Simulation summary

When ZrAgTeSe (R3m) (at 8 GPa) is calculated with PET-OMat-S (machine-learned potential), the mean atomic volume is 21.7 Å³ per atom.
We ran r²SCAN+D3(BJ) on VPtSSe3 (P3m1) and found that its mean atomic volume is 20.1 Å³ per atom.
We ran PET-OMat-S (machine-learned potential) on Ga3Al3N3As2P (P31m) and found that its mean atomic volume is 16.7 Å³ per atom.
We ran r²SCAN on Sn5C3 (P-43m) and found that its mean atomic volume is 20.3 Å³ per atom.
We ran PBE+D3 on ordered In0.25Al0.75P0.5As0.5 (R3m) (pressure: 1 GPa) and found that its mean atomic volume is 23.2 Å³ per atom.
When ZnTiWO6 (Cm) (under uniaxial strain of -1% in the [100] direction) is calculated with PET-OMat-S+D3(BJ) (machine-learned potential), the mean atomic volume is 11.9 Å³ per atom.
When Mg3BiH3 (Pm-3m) is calculated with GGA-PBE, the mean atomic volume is 21.7 Å³ per atom.
We ran MACE-MPA-0 (machine-learned potential) on KLiTaNbO6 (R3) and found that its mean atomic volume is 13.2 Å³ per atom.
When TiO2 (Fd-3m) is calculated with revPBE, the mean atomic volume is 24.9 Å³ per atom. Measurements on TiO2 (P42/mnm) find a volume of 10.40 Å³/atom (diffraction).
We ran SevenNet-0 (machine-learned potential) on ordered Sn0.5Ge0.25Si0.25O2 (Cmm2) (under uniaxial strain of -1.5% in the [001] direction) and found that its mean atomic volume is 10.6 Å³ per atom.
When SrTi2SnO6 (P4/mmm) (pressure: 1.5 GPa) is calculated with r²SCAN, the mean atomic volume is 11.9 Å³ per atom.
We ran GGA-PBE on RuIr2Co3 (P3m1) and found that its mean atomic volume is 12.8 Å³ per atom.
When Li2TaNbO6 (C2) (-1% uniaxial strain along [001]) is calculated with SevenNet-l3i5 (machine-learned potential), the mean atomic volume is 12.5 Å³ per atom.
We ran PET-OMat-S (machine-learned potential) on RuIr3O8 (Cmmm) and found that its mean atomic volume is 10.9 Å³ per atom.
We ran SevenNet-l3i5 (machine-learned potential) on PbCdZrTe4 (R3m) and found that its mean atomic volume is 33.5 Å³ per atom.
We ran r²SCAN on ordered Mg0.2Cd0.8O (R-3m) and found that its mean atomic volume is 12.4 Å³ per atom.
We ran GGA-PBEsol on La2Ta2O9 (C2/m) and found that its mean atomic volume is 14.7 Å³ per atom.
We ran GGA-PBEsol on CuPtMn2 (F-43m) (remark: not the ground state) and found that its mean atomic volume is 13.2 Å³ per atom.
When GeSi3C3Sn (P3m1) (under uniaxial strain of -1% in the [1-100] direction) is calculated with GGA-PBEsol, the mean atomic volume is 13.8 Å³ per atom.
When TiSi2O6 (C2) is calculated with PET-OMat-S (machine-learned potential), the mean atomic volume is 15.4 Å³ per atom.
When Heusler VFe2Al (under uniaxial strain of -1.5% in the [001] direction) is calculated with LDA, the mean atomic volume is 10.9 Å³ per atom.
When cubic nickel rhodite is calculated with GGA-PBEsol (remark: not the ground state), the mean atomic volume is 10.7 Å³ per atom.
We ran PET-OMat-S (machine-learned potential) on TiSi3O8 (P-4m2) and found that its mean atomic volume is 19.0 Å³ per atom.
We ran GGA-PBE on ordered Sc0.5In0.25Al0.25N (P4/mmm) and found that its mean atomic volume is 11.3 Å³ per atom.
When ordered Ga0.5Al0.5N (P3m1) is calculated with GGA-PBEsol, the mean atomic volume is 10.9 Å³ per atom.
When IrCuAs2I2 (P2_1/c) (pressure: 2 GPa) is calculated with LDA, the mean atomic volume is 20.3 Å³ per atom.
When InGaAlN3 (P3m1) is calculated with r²SCAN, the mean atomic volume is 12.4 Å³ per atom.
When half-Heusler YNiBi is calculated with r²SCAN, the mean atomic volume is 22.4 Å³ per atom.
When Gd2Ir12Sb7 (P-6) is calculated with PBE+U, the mean atomic volume is 19.0 Å³ per atom.
When LaYPt4Ga4 (P4mm) (biaxially strained by +2% in the (001) plane) is calculated with r²SCAN, the mean atomic volume is 19.0 Å³ per atom.
We ran SevenNet-l3i5 (machine-learned potential) on YGaAl2O6 (R32) and found that its mean atomic volume is 10.6 Å³ per atom.
We ran rSCAN on Cu3Au-type ScPt3 and found that its mean atomic volume is 15.8 Å³ per atom. Experimentally, it has a volume of 15.50 Å³/atom (diffraction).